Computed values

PBE predicts that NaMgMn2Te4 in I-4 has a formation energy per atom of -0.38 eV/atom.

PBE predicts that marcasite-type OsSb₂ has a formation energy per atom of 0.01 eV/atom. As measured, it has a formation enthalpy of -22.2 kJ/mol (powder, high-temperature direct synthesis calorimetry).

r²SCAN+rVV10 predicts that orthorhombic CsNaBiSb in P2₁2₁2₁ has a formation energy per atom of -0.47 eV/atom.

PBE predicts that tetragonal La₄Mo₂O₉ in I4̄ has a formation energy per atom of -2.87 eV/atom.

PBE predicts that tetragonal Ba₃In₂O₅I₂ in I4/mmm has a formation energy per atom of -2.00 eV/atom.

r²SCAN gives monoclinic Mg₄N₂S in P2/m a formation energy per atom of -0.97 eV/atom.

PBE predicts that orthorhombic HfPd in Cmcm has a formation energy per atom of -0.66 eV/atom. In the lab, HfPd (Cmcm) shows a formation enthalpy of -134.8 kJ/mol (high-temperature mixing calorimetry at 1400 K).

r²SCAN+rVV10 gives GdPtSb in F-43m a formation energy per atom of -1.29 eV/atom.

r²SCAN+rVV10 predicts that tetragonal UAsP in P4/nmm has a formation energy per atom of -0.95 eV/atom.

PBE gives Mg5Ni3Sb in C222 a formation energy per atom of -0.20 eV/atom.

r²SCAN predicts that Sc2RhIr4AlB2 in P2/m has a formation energy per atom of -1.01 eV/atom.

r²SCAN gives Ni3Ga in Fm-3m a formation energy per atom of -0.22 eV/atom.